rVV10 predicts that ZrSnPtTe6 (Cm) has a minimum optical phonon frequency ω_min at the Γ point (imaginary modes negative) of 38.64 1/cm.
PBEsol gives B2 AgSc a N(E) within ~0.4 eV of E_F of 1.008 states/eV per atom, a shear modulus (VRH average) of 33.84 GPa, a Young's modulus (Voigt–Reuss–Hill average) of 90.42 GPa, a stiffness matrix element C11 of 118.2 GPa, a stiffness matrix element C12 of 78.68 GPa and a stiffness matrix element C44 of 48.54 GPa.
HSE06 gives Ga3ZrHf2 (Cmmm) a V/N of 18.4 Å³ per atom.
OFR2 predicts that SnMo3S7Te (P3m1) has a N(E) within ~0.4 eV of E_F of 0.088 states/eV per atom.
r2SCAN predicts that AlIn2Ir3 (P4/mmm) has a minimum optical phonon frequency ω_min at the Γ point (imaginary modes negative) of 62.91 1/cm.
r²SCAN+D3(BJ) gives rhombohedral barium bismuth oxide a V/N of 16.4 Å³ per atom. Measurements on BaBiO3 (R-3) find a volume of 16.58 Å³/atom (diffraction).
HSE06 gives Rb2GeF4Br2 (I4/mmm) a V/N of 25.9 Å³ per atom.
HSE06 gives AlYLi2O4 (I-42m) (same cell size and shape as Li2LaAlO4) a theoretical lowest direct band-gap energy E_dir of 6.319 eV.
PBEsol gives AgCuAl2 (Pmm2) a Poisson's ratio ν_H in the Hill approximation of 0.328, a longitudinal sound speed in the polycrystalline material of 5.245 km/s, a transverse sound velocity v_t of the polycrystalline aggregate of 2.655 km/s and a Debye temperature from elastic wave velocities of 362.4 K.
PBEsol gives Hf3CuN4 (Pm-3m) a Poisson's ratio ν_H in the Hill approximation of 0.263, a longitudinal sound speed in the polycrystalline material of 6.176 km/s, a transverse sound velocity v_t of the polycrystalline aggregate of 3.502 km/s and a Debye temperature from elastic wave velocities of 520.7 K.
HSE06 predicts that Cd3Ca2SrO6 (C2/m) has a largest normal-mode wavenumber at the simulation cell's Brillouin-zone center of 479.0 1/cm and an E_mix (ref. SrCa5O6 and SrCd5O6, both C2/m) of -11.17 meV atom⁻¹.
LDA gives Zn3Mg2Se3TeS (Cm) a theoretical E_g of 0.99 eV.
SevenNet-l3i5 (machine-learned potential) predicts that NaZnAsO4 (I-4) has a minimum optical phonon frequency ω_min at the Γ point (imaginary modes negative) of 114.0 1/cm.
LDA predicts that CsHSe (I4mm) has a formation energy per atom of -0.71 eV per atom. As measured, CsHSe (Pm-3m) has a formation enthalpy of -36.7 kcal/mol (298 K).
LDA predicts that KHCl2 (R-3m) has a formation energy per atom of -1.43 eV per atom.
Stillinger-Weber (force field) predicts that Hg3Cd3Se2Te4 (Cm) has an incompressibility of 46 GPa.
PBEsol predicts that LuZrF6 (Fm-3m) has a minimum optical phonon frequency ω_min at the Γ point (imaginary modes negative) of 56.47 1/cm.
r2SCAN predicts that wurtzite-derived Zn2PN3 has a minimum optical phonon frequency ω_min at the Γ point (imaginary modes negative) of 130.8 1/cm, an average high-frequency dielectric constant of 5.020 and a long-wavelength refractive index n_∞ averaged over polarisation directions of 2.240.
r²SCAN+D4 gives Cu8SeO3 (F-43m) a reciprocal of the direction-averaged inverse hole effective mass of 0.478 m0 and a largest normal-mode wavenumber at the simulation cell's Brillouin-zone center of 728.1 1/cm.
r2SCAN predicts that Ag5Sn (P-62m) (+2% biaxial strain in the (0001) plane, other dimensions held) has an average nearest-neighbor distance of 2.977 Å, a smallest first-neighbour distance of silver of 2.975 Å and a longest Ag bond length in the first coordination shell of 3.042 Å.
rev-vdW-DF2 gives CaAs2S4 (R-3m) a volumetric mass density of 3.566 g/cm3, an average nearest-neighbor distance of 2.620 Å, a cell parameter a of 3.737 Å, a lattice parameter c of 36.76 Å and an average of the 6 shortest interatomic distances from the As site of 2.634 Å.
MS1 predicts that KAgSbCl6 (C2) (on the lattice of KAgBiCl6) (remark: doubtful: the average over energy may be far from the value at the Fermi level itself, and can even change the other way) has a N(E) within ~0.2 eV of E_F of 0.604 states/eV per atom.
HSE06 predicts that PbNb2C (P63/mmc) (same cell size and shape as Nb2GaC) has a N(E) within ~0.2 eV of E_F of 0.328 states/eV per atom.
r2SCAN gives Na3Cs3As2 (R-3m) (remark: doubtful) a reciprocal of the direction-averaged inverse hole effective mass of 1.747 m0.
GFN1-xTB (tight binding) gives SiC (P42/mnm) (-3% uniaxial strain along [100], other dimensions held) an elastic strain energy of 11.72 meV atom⁻¹ and an axial stress under uniaxial loading (tensile positive) of -10.64 GPa.
PBEsol predicts that Na2PbI4 (Cmmm) (-2.4% biaxial strain in the (001) plane) has an elastic strain energy of 3.049 meV atom⁻¹ and an average in-plane normal stress (+ tensile, − compressive) of -0.566 GPa.
PBEsol predicts that NiPdGe (P4/nmm) (under uniaxial strain of +1% in the [110] direction) has a N(E) within ~0.2 eV of E_F of 0.168 states/eV per atom, an elastic strain energy of 0.873 meV atom⁻¹ and an axial stress under uniaxial loading (tensile positive) of 2.083 GPa.
r²SCAN+D3(BJ)-ATM predicts that BaAlGaSiSe6 (P1) (remark: doubtful) has a reciprocal of the direction-averaged inverse hole effective mass of 1.029 m0.
SevenNet-l3i5 (machine-learned potential) predicts that MgCdSe2 (P4/mmm) has a minimum optical phonon frequency ω_min at the Γ point (imaginary modes negative) of 44.63 1/cm.
PBE0 gives Nb2Ag4TlKS8 (Pm) a theoretical lowest direct band-gap energy E_dir of 3.511 eV.
PBEsol predicts that Ni2CoZr3Si3 (P-62m) has an electron-phonon resistivity at 300 K of 119.8 uOhm cm.
SevenNet-0 (machine-learned potential) predicts that Bi3O4I (P4/mmm) (remark: without LO-TO splitting) has an ω_max(Γ) of 490 1/cm.